Cu2InAlSeS3 in P1 was studied in r²SCAN, where its formation energy from the elements equals -0.77 eV atom⁻¹.
Within HSE06, Hf3GeO8 in I-42m is found to have a theoretical VBM–CBM gap of 6.38 eV.
The (110) facet of K$_{3}$TaTe$_{4}$ in I-43m was studied in r²SCAN+rVV10, where its specific surface energy equals 0.28 J/m².
Bi15MoSb16Te48 in Cm was studied in r²SCAN+rVV10 (remark: the magnetic order is undecided), where its magnetization M equals 0.04 μ_B/atom.
Within r²SCAN, Hf$_{2}$OsC in R-3m is found to have a theoretical VBM–CBM gap of 0.00 eV.
magnesium heptaboride (MgB$_{7}$) in Cmmm was studied in HSE06, where its theoretical VBM–CBM gap equals 0.73 eV. In the lab, MgB7 (Imma) shows a band gap of 1.9 eV (single crystal, UV-vis spectroscopy).
The (131) facet of Hf$_{5}$TiC$_{6}$ in C2/m was studied in r²SCAN (remark: on (131), with the saddle 0.04 eV below the gas), where its NH$_{3}$ dissociation barrier starting from the gas-phase molecule at the r2SCAN level equals 0.00 eV.
Within HSE06, Ca$_{9}$Si$_{4}$O$_{16}$(O$_{2}$) in P2$_{1}$/c is found to have a magnetization M of 0.00 μ_B/atom.
Cd$_{2}$Sn$_{2}$As$_{3}$P in C2 was studied in r²SCAN+rVV10, where its compression modulus equals 60 GPa.
LuIn(BO$_{3}$)$_{2}$ in R-3 was studied in r²SCAN, where its formation energy from the elements equals -2.80 eV atom⁻¹.
Within the study of a defect (r²SCAN+rVV10, against HSE06's band edges, with one trapped carrier's self-interaction removed), Al on Si's site in SiSBr2 in C2/c is found to have a defect formation energy (DFE) with E$_{F}$ at the center of the band gap, under defect-favoring growth conditions of 0.17 eV.
Within r²SCAN, with HSE06's ε∞, M'-type gadolinium tantalate is found to have a static k value of 16.0.
Sc$_{8}$InSe$_{6}$S$_{6}$ in C2/m was studied in r²SCAN, where its weighted surface energy γ̄ (Wulff shape) equals 0.20 J/m², its fraction of the Wulff shape covered by the predominant {hkl} family equals 75 %, its equilibrium morphology flatness equals 6.18, its elongation of the equilibrium crystal habit equals 1 and its formation energy of a 5-nanometer particle equals -1.879 eV atom⁻¹.
Within DD-r²SCANH, (N$_{2}$O)(CF$_{4}$)$_{2}$(PF$_{5}$)$_{5}$ in Cm is found to have a theoretical VBM–CBM gap of 12.23 eV.
Within r²SCAN0, BaMgH$_{3}$Cl in Pnma is found to have an average volume per atom of 18.2 A^3/atom.
Within r²SCAN, YPd$_{3}$Be$_{2}$ in P6/mmm is found to have an average volume per atom of 14.8 A^3/atom.
Within HSE06, Mg$_{2}$BeO$_{3}$ in C2/c is found to have a formation energy from the elements of -2.70 eV atom⁻¹.
Within GGA-PBEsol, CsBa$_{6}$TiRu$_{4}$O$_{18}$ in P-3m1 is found to have a modulus of rigidity of 40 GPa and a modulus of elasticity of 101 GPa.
Within r²SCAN, a neutral Ag vacancy in LaAgSe in Pnma is found to have a net moment change per monovacancy (ΔM$_{vac}$) of 0.00 Bohr magnetons.
HgCd$_{7}$Te$_{8}$ in F-43m was studied in r²SCAN+rVV10, where its E$_{b}$ (hydrogenic donor) equals 7.7 meV, its orbit radius of a donor electron in the hydrogenic model equals 79.8 Å and its effective static dielectric constant seen by a point charge equals 11.7.
Within r²SCAN, Pd$_{2}$In$_{3}$ in P-3m1 is found to have a formation energy from the elements of -0.56 eV atom⁻¹. In experiments on it, the formation enthalpy is -285 kJ/mol (300 K, high-temperature direct drop calorimetry).
ZrIrAs in P63mc was studied in r²SCAN, where its formation energy from the elements equals -1.01 eV atom⁻¹.
Within r²SCAN+rVV10, PbLu$_{6}$Bi$_{9}$Te$_{24}$ in R3m is found to have a modulus of rigidity of 16 GPa and a modulus of elasticity of 40 GPa.
Cd$_{3}$Te$_{2}$S in P3m1 was studied in r²SCAN+rVV10, where its magnetization M equals 0.00 μ_B/atom.
Cd$_{3}$Si$_{2}$Se$_{6}$ in P-31c was studied in r²SCAN+rVV10, where its compression modulus equals 44 GPa.
calcium pyroantimonate (Ca$_{2}$Sb$_{2}$O$_{7}$) in P3$_{1}$21 was studied in HSE06, where its theoretical VBM–CBM gap equals 3.64 eV. As measured, Ca2Sb2O7 (weberite, Imma) has a band gap of 3.9 eV.
Bi$_{2}$Mg$_{16}$Cd$_{7}$Te$_{23}$ in P1 was studied in HSEsol, where its magnetization M equals 0.00 μ_B/atom.
Ru$_{2}$Be in P-3m1 was studied in r²SCAN, where its modulus of rigidity equals 85.5 GPa and its modulus of elasticity equals 229 GPa.
Within band alignment in G0W0 (on r²SCAN's bands), the (11-1) facet of ScSbO$_{4}$ in P2$_{1}$/c is found to have a quasiparticle ionisation energy (IE) from G_0W_0 of 9.26 eV and a one-shot GW electron affinity at the most stable facet of 4.56 eV.
Within r²SCAN, BaPdSnSe$_{4}$ in I4/mcm is found to have an average volume per atom of 29.4 A^3/atom.
The (102) facet of MgBeSe$_{2}$ in I-42d was studied in r²SCAN+rVV10, where its specific surface energy equals 0.62 J/m².
NiGe$_{2}$O$_{6}$ in Pnnm was studied in r²SCAN, where its formation energy from the elements equals -1.46 eV atom⁻¹.